r2SCAN meta-GGA run on InBaAs (Pnma), (100) slab, film thickness 7.8 Å (remark: doubtful) finished: electronic density of states near the Fermi level (within about 0.2 eV) = 0.366 states/eV per atom
r2SCAN meta-GGA run on orthorhombic PdTi martensite finished: ΔH_f = -0.6 eV per atom
r2SCAN+SOC run on V2WSi2 (P4/mbm), (100) surface, 12.9 Å film finished: electronic density of states near the Fermi level (within about 0.2 eV) = 0.646 states/eV per atom
SCAN0 run on Cd2Mg2SeTe3 (R3m), neutral Se self-interstitial, supercell of 32 atoms finished: theoretical largest energy gap near the Fermi level = 2.437 eV, theoretical energy of the lowest unoccupied state relative to the highest occupied state = 2.437 eV
HSE06 hybrid DFT run on Al6PAs5 (C2), neutral As vacancy (site 3 of 3), supercell of 48 atoms finished: mean radial displacement of the defect's first coordination shell (positive outward) = -0.274 Å, largest displacement of a host atom = 0.406 Å
HSE12s run on Ag2Pt3, (0001) surface slab, ≈12-Å-thick layer (remark: doubtful) finished: vacuum work function = 5.8 eV
DFT (PBEsol) run on NiWO4 (nickel tungstate) (P2_1/c) finished: cell volume per atom = 11 Å3/atom [measured: NiWO4 (P2/c): volume = 10.65 Å³/atom (diffraction)]
HSE12s run on RhPdZnAl (P4mm), (110) surface, 4.3 Å film finished: theoretical bandgap energy = 0.0 eV
r2SCAN meta-GGA run on scheelite-type calcium molybdate, W-on-Ca substitution, sublattice concentration 1/4 finished: ΔE_sub = 7.7 eV
DFT (PBEsol) run on WGe2 (I4/mmm), Li substituting for Ge, 1 in 18 finished: lattice parameter a = 3.290 Å, unit cell dimension c = 8.223 Å, mean distance between the dopant and its 10 nearest neighbours = 2.703 Å, relative change in volume per atom = -0.563 %
HSE06 hybrid DFT run on In7NP3As3 (Imm2), neutral As antisite on the P site (site 1 of 3), 28-atom supercell, referenced to the pure elements (remark: doubtful: it includes the strain energy of another functional's geometry) finished: defect formation enthalpy ΔH_f = 0.0 eV
r2SCAN meta-GGA run on Sn4Ge3Si5 (Pmm2) finished: electronic density of states near the Fermi level (within about 0.4 eV) = 0.076 states/eV per atom
r2SCAN+rVV10 run on TiW2SiC4 (P3m1), Ge-on-C substitution (next to 4 W), sublattice concentration 1/16 (remark: doubtful: it includes the strain energy of another functional's geometry) finished: ΔE_sub = 1.8 eV
SOGGA11 run on Al5AgCo (Cm) finished: electronic density of states near the Fermi level (within about 0.4 eV) = 0.455 states/eV per atom, spin polarization near the Fermi level = -10.13 %, largest local magnetic moment (spin contribution) = 0.481 μ_B
r2SCAN+SOC run on Al3IrSc4 (Pmmm), neutral Sc vacancy (next to 6 Al, 2 Ir and 6 Sc), supercell of 32 atoms finished: electronic density of states near the Fermi level (within about 0.4 eV) = 0.425 states/eV per atom
MGGAC run on Zr4NiCu (I422), (100) surface, 13.1 Å film finished: theoretical bandgap energy = 0.0 eV
HSE06 hybrid DFT run on CuAgCd4Ga2Se8 (Pm) finished: cell volume per atom = 26 Å3/atom
r2SCAN meta-GGA run on LiNbO3-type MgTiO3 (R3c), Ni substituting for Ti, 1 in 8 finished: theoretical energy of the lowest unoccupied state relative to the highest occupied state = 1.577 eV
DFT-LDA run on LaTl5Te4 (C2/m) (remark: doubtful: it includes the strain energy of another functional's geometry) finished: ΔH_f = -0.5 eV per atom
rVV10 run on Sn2TeS6 (P-31m) finished: orientationally averaged effective hole mass (harmonic average) = 0.780 m_0, Hill-averaged shear modulus G_H = 17.97 GPa, E_VRH = 45.85 GPa, elastic stiffness constant C11 = 100.6 GPa, elastic stiffness constant C12 = 33.65 GPa
DFT (PBEsol) run on Ag2Mg6Ba (P4/mmm) finished: electronic density of states near the Fermi level (within about 0.4 eV) = 0.493 states/eV per atom
r2SCAN meta-GGA run on Mg4SeTe3 (Amm2) finished: Debye temperature derived from elastic moduli = 211.8 K
HSE06 hybrid DFT run on 4H-silicon carbide, Sn-on-C substitution (site 2 of 2), sublattice concentration 1/36 finished: theoretical largest energy gap near the Fermi level = 1.698 eV, theoretical energy of the lowest unoccupied state relative to the highest occupied state = 1.698 eV [measured: undoped SiC (4H, P63mc): band gap = 3.26 eV (below 5 K)]
mBEEF run on Ir8Nb2PbMg5 (Cmmm), pair arrangement: intermediate (remark: doubtful: the average over energy may be far from the value at the Fermi level itself, and can even change the other way) finished: electronic density of states near the Fermi level (within about 0.4 eV) = 0.387 states/eV per atom
r2SCAN meta-GGA run on Al3Ti2 (I4/mmm), (100) slab, film thickness 5.6 Å finished: electronic density of states near the Fermi level (within about 0.2 eV) = 0.785 states/eV per atom
HSE12s+SOC run on ScZrZn2 (Fm-3m), (110) surface, 11.6 Å film finished: vacuum work function = 4.0 eV
DFT (PBEsol) run on Sn2CdTe3 (I4/mmm), neutral Te antisite on the Sn site, supercell of 30 atoms finished: electronic density of states near the Fermi level (within about 0.4 eV) = 0.287 states/eV per atom
HSE06 hybrid DFT run on MoW4Ta (P-3m1), (11-20) slab, film thickness 11.2 Å (remark: doubtful: it includes the strain energy of another functional's geometry) finished: surface energy γ = 3.6 J m⁻²
DFT (PBEsol) run on ZnSn2BeTe4 (P-1) finished: lattice parameter a = 4.093 Å, b-axis length = 7.322 Å, unit cell dimension c = 7.175 Å, calculated density = 6.717 g cm⁻³, average distance from each atom to its closest neighbor = 2.819 Å, average distance from Be to its 6 nearest neighbors = 2.726 Å
DFT (PBEsol) run on MnScGe (I4/mmm) finished: cell volume per atom = 16 Å3/atom
DFT (PBEsol) run on MnPt2Ni5 (Pmmm), neutral Ni vacancy (site 1 of 4), 32-atom cell finished: electronic density of states near the Fermi level (within about 0.4 eV) = 1.427 states/eV per atom, spin polarization near the Fermi level = -20.92 %, total magnetization of the cell = 25.9 μ_B, largest local magnetic moment (spin contribution) = 3.251 μ_B
SevenNet-0 (machine-learned potential) run on Ti2Hf3Se8Te2, Sb-on-Se substitution (site 1 of 8) in a sheet, sublattice concentration 1/16 finished: ΔE_sub = 1.3 eV